Simulation summary

GGA-PBEsol gives MnFe3Pd3Ni [Pmm2] (+2.4% biaxial strain in the (001) plane) a net spin moment of 1.73 Bohr magnetons per atom. CHGNet 0.3.0 (machine-learned potential) predicts that V5MnFe4 [P4/mmm] (-1.5% biaxial strain in the (001) plane) has a strain-induced change in total energy of 3.204 meV/atom and an average of the two in-plane principal stresses (tension taken as positive) of -3.010 GPa. r2SCAN meta-GGA gives GaAl6P2As5 [Imm2] an atomic volume of 22.1 Å3/atom. r2SCAN meta-GGA predicts that α-lithium nitride (remark: without LO-TO splitting) has a highest Γ-point phonon frequency of 682 cm-1. GGA-PBEsol predicts that SrCaTi4O10 [P1] has an atomic volume of 12.9 Å3/atom. r2SCAN meta-GGA gives CaMg2P2 [I4/mmm] a harmonic mean of the directional hole effective masses of 0.452 mₑ. LDA (VWN)+SOC predicts that rock-salt HfC [Fm-3m] has a calculated electronic band gap of 0.00 eV. GGA-PBEsol gives Na2LiSbSe4 [I-4] a calculated min. direct gap of 1.200 eV. r2SCAN meta-GGA gives In4AlP3Bi2 [I-4m2] a formation energy of -0.19 eV atom⁻¹. HSE06 hybrid DFT predicts that AgIn5 [I4/mcm] (at 3 GPa) has an atomic volume of 23.8 Å3/atom. GAM predicts that C7H10Se5 [P1] (remark: doubtful) has an electron effective mass m* of 3.85 mₑ. SevenNet-0 (machine-learned potential) gives La2MnCo3P4 [P-4m2] (on the lattice of La2MnIr3P4) a G_H of 24.46 GPa, a polycrystalline Young's modulus (Hill) of 62.06 GPa, a C11 of 78.62 GPa, a C12 of 36.07 GPa, a C13 of 23.94 GPa and a C33 of 78.28 GPa. HSE06 hybrid DFT predicts that In4NAs3 [Pmm2] (+0.75% biaxial strain in the (001) plane) has a mean density of states in a window of roughly ±0.2 eV centred on E_F of 0.014 states/eV per atom. HSE06 hybrid DFT predicts that Ba3Sc4O9 [R-3] has a calculated electronic band gap of 5.26 eV. GGA-PBEsol predicts that CaTiSe3 [Pm-3m] has a mean density of states in a window of roughly ±0.2 eV centred on E_F of 0.405 states/eV per atom. rigid-ion Morse (force field) gives SrTi3O7 [P21/m] (-1% uniaxial strain along [100]) an atomic volume of 12.7 Å3/atom. GGA-PBEsol gives CaOs4Sb12 skutterudite a formation energy of -0.13 eV atom⁻¹. rVV10 gives C10H6F6N2O2 [P-1] (remark: doubtful) an electron effective mass m* of 2.25 mₑ. PBEsol+DMFT predicts that PdNiAu6 [I4/mmm] has a calculated electronic band gap of 0.00 eV. r2SCAN meta-GGA gives HfZr2VN4 [C2] (remark: doubtful) a formation energy of -1.75 eV atom⁻¹. r2SCAN meta-GGA predicts that MgIrSn2 [Cmcm] has an atomic volume of 20.4 Å3/atom. GGA-PBEsol predicts that Y4C2SeS [R3m] has a formation energy of -1.23 eV atom⁻¹. DFT-LDA gives SnGe3Se3Te [Amm2] (+2% biaxial strain in the (100) plane, other dimensions held) an absorption edge at α = 10 μm⁻¹ of 0.816 eV, a spectral reflectance at 589 nm of 70.82 %, a RI at 589 nm of 4.106, an optical constant k at λ = 589 nm of 5.496, a RI at 193 nm of 1.134 and an optical constant k at λ = 193 nm of 2.010. GGA-PBEsol predicts that NiNa2CuO4 [P2/m] (remark: doubtful: two programs disagree under PBEsol) has a net spin moment of 0.27 Bohr magnetons per atom. WC gives L12 VPd3 (spins up-up-down-down) a calculated electronic band gap of 0.00 eV. GGA-PBEsol gives CoAgSn6 [R-3] a lowest Γ-point phonon frequency excluding acoustic modes (imaginary reported as negative) of 31.65 cm-1. HSE06 hybrid DFT predicts that Ca2MgZnN [P4/mmm] has a formation energy of -0.40 eV atom⁻¹. r2SCAN meta-GGA predicts that TiW3S7Te [P3m1] (remark: doubtful: it includes the strain energy of another functional's geometry) has a formation energy of -0.86 eV atom⁻¹. GGA-PBEsol gives La2MoO6 [Ccce] an atomic volume of 14.6 Å3/atom. Measurements on La2MoO6 (I-42m) find a volume of 14.85 Å³/atom (diffraction). r2SCAN meta-GGA gives Zr5MnSb3 [P6_3/mcm] (spins alternating (0001) planes) a lattice parameter a of 8.692 angstrom, a lattice parameter c of 5.833 angstrom, a theoretical density of 7.627 g/cm^3 and a mean nearest-neighbor separation of 2.873 angstrom. PBE+U predicts that In2NiFeF7 [Imm2] has an atomic volume of 15.7 Å3/atom. r2SCAN meta-GGA gives ScTaNi4Ga2 [P-6m2] an atomic volume of 13.8 Å3/atom.